Simulation summary

According to r²SCAN, ThSi2-type yttrium disilicide [#141] ((001) in-plane biaxial strain of +1.5%, no out-of-plane cell relaxation) has a mean nearest-neighbour distance of 2.609 Å, a distance from yttrium to the closest atom in its first coordination shell of 3.097 Å and a longest Y bond length in the first coordination shell of 3.164 Å.
According to HSE12, SnGe2Se6 [#15] has a theoretical minimum direct band gap of 2.452 eV.
When unstrained SiC (P3m1) is measured, the volume is 10.33 Å³/atom (diffraction). At the Tersoff (force field) level, 15R-silicon carbide (-1.6% strain applied along the [11-20] axis) shows a mean atomic volume of 10 A^3/atom.
According to r²SCAN, CsMgAuSe2 [P2/c] has a low-frequency dielectric constant of 9.
At the HSE06 level, AuKRbAs [#40] shows a theoretical minimum direct band gap of 1.612 eV.
According to PBE0@PBE, GaAlAs2 [P3m1] has a theoretical minimum direct band gap of 2.185 eV.
According to GGA-PBEsol, CaSrS2 [#166] has a ΔEf of -2.2 eV atom⁻¹.
At the r²SCAN level, Pt3Mn6WMo2 [#12] (remark: doubtful) shows a N(E) within ~0.4 eV of EF of 0.654 states/eV per atom, a near-EF spin polarization of -38.75 % and a largest local spin magnetic moment μ_spin of 2.801 μ_B.
At the r²SCAN+D3(BJ) level, scheelite-type yttrium orthovanadate ((100) biaxial strain, ε = -3%) shows an energy relative to the unstrained structure of 15.54 meV atom⁻¹ and an average in-plane stress (σxx + σyy)/2 (tensile > 0) of -7.132 GPa.
At the HSE06 level, FeTi4 [#87] (external pressure of 12 GPa) shows a N(E) within ~0.2 eV of EF of 0.798 states/eV per atom.
At the r²SCAN level, Sn2HfO6 [#162] shows a density of 7.814 g/cc, a mean nearest-neighbour distance of 2.072 Å, a cell parameter a of 5.255 Å, a c-axis length of 4.549 Å and an average of the 6 shortest interatomic distances from the Hf site of 2.113 Å.
According to HSE06, NiSr [#194] has an elastic stiffness coefficient c44 of 19.39 GPa, a Voigt-Reuss-Hill Poisson ratio ν_VRH of 0.288, a polycrystalline longitudinal elastic wave velocity vl of 3.745 km/s, a transverse elastic wave velocity in the polycrystal of 2.044 km/s and a ΘD (elastic) of 231.7 K.